When spinel magnesium thioaluminate is calculated with HSEsol, the calculated least direct gap is 3.45 eV, the density is 2.66 g/cm³ and the energy above competing phases is 7 meV/atom. Measurements on MgAl2S4 (Pnma) find a band gap of 4.33 eV (single crystal, 13 K, optical absorption). We ran PBE0 on dilithium carbonate (No. 152) and found that its net magnetic moment is 0.00 μB/atom. When Ni₃Pt (No. 166) (double counting: fixed, kelvin: 600) is calculated with PBEsol+DMFT at 600 K with a fixed double counting, the magnetic ions' share of the states at the poorer edge of the gap by DMFT, taken as 0 if there is no gap or a wide band sets it is 0.0 %. When HgMnV₂O₆ (No. 139) is calculated with r2SCAN+U, the largest atomic moment is 3.96 μB, the magnetisation is 0.00 T and the lead of parallel spins over the best other order is -5 meV per magnetic atom. We ran r2SCAN meta-GGA on RbTlSn₂Se₆ (No. 1) and found that its calculated band gap is 1.42 eV. When SrRu₃B₂ (No. 191) (spin polarization neglected) is calculated with r2SCAN meta-GGA, the volume is 13.6 Å³/atom. When CeRh₃Ga₂ (No. 191) is calculated with DFT (PBE), the net magnetic moment is 0.00 μB/atom. We ran r2SCAN+rVV10 on Rb₂NaAu₃As₂ (No. 160) and found that its shear modulus is 9 GPa and its Young's modulus is 25 GPa. We ran r2SCAN meta-GGA on CaLaNiO₄ (No. 123) and found that its formation energy is -2.65 eV/atom. When Au2ZnAl (P-3m1) is calculated with DFT (PBE), the volume is 18.7 Å³/atom. We ran HSE06 hybrid DFT on dilithium sulfide (No. 129) and found that its calculated band gap is 4.48 eV. We ran DFT (PBE) on KVMnH7 (C2/m) and found that its density is 2.90 g/cm³, its cohesive energy is 2.66 eV/atom and its states at Fermi level is 0.24 per eV per atom. When CsCu(OH)₃ (No. 63) is calculated with r2SCAN+rVV10, the calculated least direct gap is 1.88 eV. When NiScAsO₆ (No. 149) (compare: mixture) is calculated with RPBE, the volume in RPBE is 10.64 Å³ per atom and the formation energy in RPBE is -1.501 eV per atom. When iron monosulfide (No. 160) is calculated with r2SCAN meta-GGA, the formation energy is -0.45 eV/atom. As measured, FeS (α, iron-rich pyrrhotite) has a formation enthalpy of -100 kJ/mol. We ran HSE06 hybrid DFT on (H3O)I·H2O (P1) and found that its calculated least direct gap is 4.51 eV. When palladium(II) metaarsenate (No. 162) is calculated with HSE06+D3, the largest atomic moment is 1.43 μB, the magnetisation is 0.00 T and the lead of parallel spins over the best other order is -21 meV per magnetic atom. In experiments on it, the ordered moment is 1.92 μB (for Pd, 5 K, neutron powder diffraction). When Zr₂Tl (No. 140) is calculated with r2SCAN meta-GGA, the volume is 23.3 Å³/atom. When Tl₂AgFeF₆ (No. 225) is calculated with r2SCAN meta-GGA, the net magnetic moment is 0.00 μB/atom. When BeZnB4C4 (Pm) is calculated with r2SCAN meta-GGA, the net magnetic moment is 0.00 μB/atom. When I₅Br₂Cl (No. 1) is calculated with r2SCAN+D4, the net magnetic moment is 0.00 μB/atom. When LiLuO₂ (No. 141) is calculated with DFT (PBE), the density is 7.28 g/cm³, the energy above competing phases is 7 meV/atom and the cohesive energy is 5.92 eV/atom. When Ag₂F₉ (No. 150) is calculated with DFT (PBE), the density is 3.55 g/cm³, the energy above competing phases is 85 meV/atom, the cohesive energy is 2.07 eV/atom and the states at Fermi level is 0.51 per eV per atom. We ran r2SCAN meta-GGA on CsZn₂InF₆ (No. 225) and found that its formation energy is -2.49 eV/atom. When molybdenum(III) fluoride (No. 221) is calculated with DFT (PBE), the volume is 17.2 Å³/atom. In experiments on it, the volume is 14.81 Å³/atom (diffraction). We ran r2SCAN+rVV10 on rhenium(IV) fluoride (No. 136) and found that its formation energy is -2.16 eV/atom. We ran DFT (PBE) on La4B7C9 (Imm2) and found that its volume is 11.5 Å³/atom. When GaCr2WO8 (Imm2) is calculated with r2SCAN+U, the calculated least direct gap is 0.52 eV. We ran r2SCAN meta-GGA on Ca₂Hf₇O₁₆ (No. 148) and found that its electronic permittivity by r2SCAN is 4.24. When BaTiWO₆ (No. 182) is calculated with DD-r2SCANH with spin-orbit coupling, the excess of the least direct gap over the band gap by DD-r2SCANH is 0.36 eV. When LiY2B6 (P4/mbm) is calculated with DFT (PBE), the density is 4.27 g/cm³, the energy above competing phases is 107 meV/atom, the cohesive energy is 5.71 eV/atom and the states at Fermi level is 0.29 per eV per atom. We ran r2SCAN+D3 on LiI·6H₂O (No. 148) and found that its formation energy is -1.08 eV/atom.